Computed values

compound & space group & case & method & remark & result & expt. \\
\hline
orthorhombic Sc2AlN3 (scandium aluminum nitride) & Immm & - & PBE & - & calculated band gap 0.54 eV & - \\
orthorhombic W-Mo compound W5Mo & Cmmm & (010) surface, d_slab = 9.0 Å & PBE & - & mean distance to the nearest neighbour 2.690 Å; distance between the film's outermost nuclei 6.618 Å; shortest distance between two atoms 2.677 Å & - \\
Ba2SnO4 & I4/mmm & - & PBE & - & volume 17.1 Å³/atom & volume = 16.17 Å³/atom (diffraction) \\
orthorhombic CrOCl (chromium(III) oxide chloride) & Pmmn & nanosheet, 1 monolayer & HSEsol & - & electron affinity 4.31 eV & - \\
tetragonal GaAlN2 (gallium aluminum nitride) & P4/mmm & - & PBEsol & - & volume 8.9 Å³/atom & - \\
orthorhombic Ti-Cu-Al compound Ti2CuAl & Pmmm & - & PBE & without LO-TO splitting & top optical phonon 332 cm-1 & - \\
monoclinic Sb6SSe4Te4 & Cm & - & r²SCAN+D3(BJ) & - & mean spacing of the layers 9.967 Å & - \\
Sn4P4I3Br & Cm & - & PBEsol & - & hole mass (harmonic mean over directions) 0.594 m_e; energy of mixing from SnPI and SnPBr in the Cm structure 0.921 meV/atom & - \\
trigonal Pd-Ag-Sn compound Pd4Ag5Sn3 & P3m1 & - & PBEsol & - & density of states within about 0.4 eV of the Fermi level 0.362 states/eV per atom & - \\
Mg3ZnO4 & Pm-3m & - & r2SCAN & - & calculated band gap 2.99 eV & - \\
monoclinic MgZnO2 (magnesium zinc oxide) & Cm & V_Mg (q = 0), biaxially strained by -2% in the (10-10) plane, cell of 32 atoms & PBE & - & mean outward shift of the defect site's first shell of neighbours 0.216 Å; largest shift of a host atom 0.262 Å & - \\
InAlBi2 & R-3m & - & PBE & - & lattice constant a 4.262 Å; lattice constant c 22.29 Å; density 7.953 g/cm³; mean distance to the nearest neighbour 3.020 Å; shortest distance between two atoms 2.951 Å & - \\
orthorhombic MgCdZnS2O & Cmc21 & - & PBE+D3(BJ) & - & hole mass (harmonic mean over directions) 0.659 m_e; energy of mixing from MgCdZnO3 and MgCdZnS3 in the Cmc21 structure -14.52 meV/atom & - \\
trigonal In3Ga2AlAs3N3 & P3m1 & - & r2SCAN & doubtful: it includes the strain energy of another functional's geometry & energy of formation -0.17 eV/atom & - \\
TiWSi4 & Amm2 & (010) surface, 10.0 Å film & PBEsol & - & density of states within about 0.2 eV of the Fermi level 0.578 states/eV per atom & - \\
MoPt2-type VPt2 & Immm & - & PBE & - & density of states within about 0.2 eV of the Fermi level 0.716 states/eV per atom; mean Fermi velocity 4.480 10⁵ m/s & - \\
tetragonal Ti-Nb-W-Al compound TiNbW2Al12 & I4/mmm & V_Al (q = 0) (next to 8 Al, 1 Nb, 1 Ti and 2 W), 32 atoms per supercell & PBEsol & - & mean outward shift of the defect site's first shell of neighbours -0.056 Å; largest shift of a host atom 0.145 Å & - \\
rhombohedral SnGe3I8 & R-3m & nanosheet, number of layers: 2 & LDA & - & ionization energy 5.72 eV & - \\
hexagonal CrP (chromium(III) phosphide) & P63/mmc & - & LDA & - & density of states within about 0.2 eV of the Fermi level 0.591 states/eV per atom; mean Fermi velocity 3.622 10⁵ m/s & - \\
Al4N3P & P3m1 & C substituting for N (site 3 of 3), 16.7% C & rSCAN & - & density of states within about 0.4 eV of the Fermi level 0.101 states/eV per atom & - \\
trigonal Li-Ag compound LiAg2 & P-3m1 & (0001) surface, d_slab = 13.6 Å & PBE+D3 & - & density of states within about 0.2 eV of the Fermi level 0.290 states/eV per atom & - \\
MgO (magnesium monoxide) & - & thin (001)-oriented layer, about 8 Å thick, with cadmium in place of the outermost magnesium & HSE06@PBE & - & calculated band gap 1.53 eV & - \\
marcasite-type ruthenium diarsenide & Pnnm & Co_Ru, 1 out of 8 & PET-OMat-S+D3(BJ) (machine-learned potential) & - & substitution energy 0.34 eV & - \\
RuSi2 & Fm-3m & - & PBEsol & - & lattice constant a 5.629 Å; density 5.857 g/cm³; mean distance to the nearest neighbour 2.437 Å; mean distance from Ru to its 8 nearest neighbours 2.437 Å & - \\
cubic Co (cobalt metal) & Fm-3m & (311) surface, d_slab = 13.8 Å & RPBE & doubtful: it includes the strain energy of another functional's geometry & surface energy 2.31 J/m2 & Co (Fm-3m): mean surface energy = 2.282 J/m² (high temperature, near melting point) \\
monoclinic Mg-Zn compound Mg2Zn & C2/c & (001) surface, d_slab = 5.0 Å & PBE & - & mean distance to the nearest neighbour 2.938 Å; distance between the film's outermost nuclei 2.651 Å; shortest distance between two atoms 2.900 Å & - \\
rhombohedral CNH6F & R3m & nanosheet, 1 monolayer & r²SCAN+D3(BJ) & - & calculated band gap 5.72 eV & - \\
orthorhombic Ge2SSe & Pmc21 & - & HSE06 & - & calculated band gap 1.36 eV & Ge2SSe (alloy, Pnma): band gap = 1.28 eV (optical absorption) \\
monoclinic NaBiTi2O6 (BNT) & C2/m & F_O (3-fold site), 1 out of 18 & PBE & - & net spin moment of the cell 1 μB & - \\
galena (lead monosulfide) & Fm-3m & P_S, 1 out of 16 & PBEsol & - & calculated gap between filled and empty levels 0.000 eV & - \\
monoclinic MgV2O6 (magnesium metavanadate) & C2/m & N_O (3-fold site), 16.7% N doping & PBEsol0 & doubtful & calculated widest gap near the Fermi level 3.178 eV & - \\
NiAs-type chromium monoantimonide & - & (11-20) surface, d_slab = 4.0 Å & PBE & - & density of states within about 0.4 eV of the Fermi level 0.511 states/eV per atom; spin polarisation near the Fermi level 65.49 %; largest spin moment on one atom 3.159 μB & - \\